DFT results

Calculations on orthorhombic HfTi2SiO8 [Pmmm] (same cell size and shape as HfTi2GeO8) with r²SCAN+rVV10 yield a calculated band gap of 1.7 eV.
With HSE06@PBE, we obtain for trigonal HgMg2SeTe2 [P3m1] (under biaxial strain of +2.4% in the (0001) plane) a calculated band gap of 1.1 eV.
Calculations on trigonal ordered ZnS0.5Se0.5 [P3m1] (under biaxial strain of +2% in the (0001) plane) with HSE06@PBE yield a calculated band gap of 2.5 eV.
Calculations on cubic Ca3ZnS4 (calcium zinc sulfide) [Pm-3m] with r2SCAN (remark: doubtful: the gap is so narrow that the bands may be crossed or inverted) yield a calculated band gap of 0.1 eV.
Calculations on cubic Laves phase LaMg2 with PBE yield a calculated band gap of 0.0 eV. In experiments on LaMg2 (Fd-3m), the band gap is 0 eV (C15, a metal, no gap).
Calculations on orthorhombic ordered Nb0.5Ta0.5 [Cmmm] (same cell size and shape as NbMo) with PBEsol yield a calculated band gap of 0.0 eV.
With GFN1-xTB (tight binding), we obtain for 1T-NbSe2 (under biaxial strain of -1.5% in the (0001) plane) a calculated band gap of 0.0 eV. Measurements on unstrained NbSe2 (P63/mmc) find a band gap of 0 eV (a metal, no gap).
Calculations on orthorhombic InI (indium iodide) [Cmcm] (external pressure of 6 GPa) with HSE06@PBE yield a calculated band gap of 0.6 eV.
With vdW-DF-C09, we obtain for Bi2Te3-type In2Te3 [R-3m] a calculated band gap of 0.0 eV. Measurements on In2Te3 (α, F-43m) find a band gap of 1.2 eV (0 K).
With HSEsol, we obtain for β-quartz SiO2 (external pressure of 6 GPa) a calculated band gap of 7.3 eV. As measured, SiO2 (quartz, P3121) at ambient pressure has a band gap of 9.0 eV (approximate).
With r2SCAN, we obtain for rhombohedral ordered Ge0.5Si1.5C3 [R3m] (external pressure of 4 GPa) a calculated band gap of 0.0 eV.
With PBEsol, we obtain for rhombohedral W4C3 (tungsten carbide) [R-3m] (same cell size and shape as Nb4C3) a calculated band gap of 0.0 eV.
Calculations on a two-dimensional (2D) nanosheet of CrGeTe3 (biaxially strained in plane by +1.2%) with PBEsol yield a calculated band gap of 0.3 eV.
With PBE+D4, we obtain for monoclinic ordered BaAl2As0.5P1.5 [P21] (-0.5% strain applied along the [100] axis) a calculated band gap of 1.0 eV.
Calculations on monoclinic As3Ga2AlN6 [Cm] with PBE yield a calculated band gap of 1.0 eV.
Calculations on tetragonal TaO2Br [P4/mmm] with HSE06@PBE yield a calculated band gap of 3.0 eV.
Calculations on Ni2GaAl2 [P3m1] with PBE yield a calculated band gap of 0.0 eV.
With PBEsol, we obtain for trigonal ordered CuAl0.5Ga0.5O2 [P-31m] a calculated band gap of 1.5 eV. When CuAl0.5Ga0.5O2 (alloy, R-3m) is measured, the band gap is 2.84 eV (optical absorption).
With LDA+U, we obtain for MgO (magnesium oxide) a calculated band gap of 5.0 eV. Experiment gives MgO (Fm-3m) a band gap of 7.7 eV (approximate).
With TPSS, we obtain for tetragonal Ba2AlTaO6 (barium aluminum tantalum oxide) [P4/mmm] a calculated band gap of 1.0 eV.
Calculations on rock-salt SnSb (+3% (001) biaxial strain, out-of-plane dimension fixed) with r2SCAN yield a calculated band gap of 0.0 eV. Measurements on unstrained SnSb (phase not stated) find a band gap of 0 eV (a metal, no gap).
With HSE06@PBE, we obtain for monoclinic C2Si3O10 [C2] a calculated band gap of 7.8 eV.
With HSE06, we obtain for hexagonal La2O3 [P-3m1] a calculated band gap of 5.4 eV. Measurements on it find a band gap of 5.4 eV (single crystal, optical absorption edge).
Calculations on tetragonal ordered K0.5Na0.5TaO3 [P4/mmm] (under biaxial strain of +2.4% in the (110) plane) with PBEsol yield a calculated band gap of 2.0 eV.
Calculations on monoclinic LaYCo4Cd4As4 [Pm] (same cell size and shape as LaYCo4Au4As4) with r2SCAN yield a calculated band gap of 0.0 eV.
With PBE, we obtain for tetragonal Ti2ZrSnO8 (titanium zirconium tin oxide) [I-4] a calculated band gap of 2.3 eV.
Calculations on rhombohedral Hf2Ti2C3N [R3m] (external pressure of 12 GPa) with optB88-vdW yield a calculated band gap of 0.0 eV.
With GW (G0W0@PBE), we obtain for KF [Fm-3m] a calculated band gap of 10.3 eV. When it is measured, the band gap is 10.8 eV.
With PBE+D3(BJ)-ATM, we obtain for TiN (titanium nitride) (+2% [001] uniaxial strain, lateral dimensions fixed) a calculated band gap of 0.0 eV. In the lab, unstrained TiN (rock-salt (B1), Fm-3m) shows a band gap of 0 eV (a metal, no gap).
With PBEsol, we obtain for tetragonal LuAu2B2C [I4/mmm] a calculated band gap of 0.0 eV.
With r²SCAN0+SOC, we obtain for rhombohedral ordered ZnSe0.5Te0.5 [R3m] a calculated band gap of 2.1 eV. In the lab, ZnSe0.5Te0.5 (alloy, F-43m) shows a band gap of 2.12 eV.
With AM05, we obtain for trigonal TaNbC (tantalum niobium carbide) [P3m1] a calculated band gap of 0.0 eV.